Calculated properties

- B33 ZrAl: DFT (PBEsol) formation energy -0.47 eV per atom [expt.: formation enthalpy = -85 kJ/mol]
- BaSrCaWO6 in No. 8: HSE06 hybrid DFT calculated band gap 4.50 eV
- NbI3 in No. 59: r²SCAN+D4 net magnetic moment 0.00 μB per atom
- ThCo2B2 in No. 139: r2SCAN meta-GGA shear modulus 112 GPa, Young's modulus 277 GPa
- LaAuGa2 in No. 63: r²SCAN+rVV10 density 9.09 g/cm³, energy above competing phases 44 meV/atom, cohesive energy 4.28 eV/atom, states at Fermi level 0.50 per eV per atom
- hexagonal Li3P in No. 194: LAK formation energy -0.77 eV per atom
- VIBr2 in No. 2: r²SCAN+U+rVV10 volume 31.2 Å³ per atom
- Ga2TeS2 in I41md: HSEsol formation energy -0.68 eV per atom
- Lu2MnFeO6 in No. 14: r²SCAN+U volume 10.9 Å³ per atom
- ZrVGe in No. 139: r2SCAN meta-GGA density 7.04 g/cm³
- 2H-MoTe2 in P63/mmc: r2SCAN meta-GGA density 7.20 g/cm³, energy above competing phases -68 meV/atom, cohesive energy 3.69 eV/atom [expt.: density = 7.7 g/cm³ (hexagonal, 298 K), cohesive energy = 4.05 eV per atom (heats of formation)]
- ThPb in No. 198: r2SCAN meta-GGA density 11.54 g/cm³, energy above competing phases 204 meV/atom, cohesive energy 4.66 eV/atom, states at Fermi level 1.04 per eV per atom [expt.: ThPb (tetragonal, related to α-ThSi2, I41/amd): density = 12.51 g/cm³ (X-ray density, X-ray powder diffraction)]
- Li2Be2O3 in No. 58: r2SCAN meta-GGA shear modulus 89.9 GPa, Young's modulus 226 GPa
- InCrTeO6 in No. 102: r2SCAN meta-GGA volume 11.4 Å³ per atom
- LiRh3NbO8 in No. 166: r2SCAN meta-GGA density 5.84 g/cm³, energy above competing phases 150 meV/atom, cohesive energy 5.11 eV/atom, states at Fermi level 0.16 per eV per atom
- NaPbP2Se6 in No. 4, no spin: r2SCAN meta-GGA density 4.84 g/cm³, cohesive energy 3.00 eV/atom, states at Fermi level 0.885 per eV per atom
- Sr2NiSi in P63/mmc: r2SCAN meta-GGA density 3.56 g/cm³, energy above competing phases 45 meV/atom, cohesive energy 3.60 eV/atom, states at Fermi level 1.00 per eV per atom
- Fe3Sn2F13 in No. 2: DFT (PBE) largest atomic moment 3.82 μB, magnetisation 0.00 T, lead of parallel spins over the best other order -229 meV per magnetic atom
- KSiBO4 in No. 159, gap: HSE06: the Bethe-Salpeter equation (on r²SCAN's bands) binding energy of the lowest singlet exciton by the Bethe-Salpeter equation 0.921 eV, height of the lowest singlet exciton above the lowest triplet 114.0 meV
- LaIr2Si2 in P4/nmm: DFT (PBE) bulk modulus 165 GPa
- TlPb2Te4 in No. 166, no spin: r²SCAN+rVV10 density 7.77 g/cm³, cohesive energy 2.97 eV/atom, states at Fermi level 0.05 per eV per atom
- Rb2LiVO4 in No. 36: r²SCAN+rVV10 volume 16.5 Å³ per atom [expt.: volume = 17.05 Å³/atom (diffraction)]
- Gd6PdGaAl in No. 71: r2SCAN meta-GGA net magnetic moment 5.15 μB per atom
- RbAuCO3 in Fmmm: HSE06+D3 calculated band gap 2.26 eV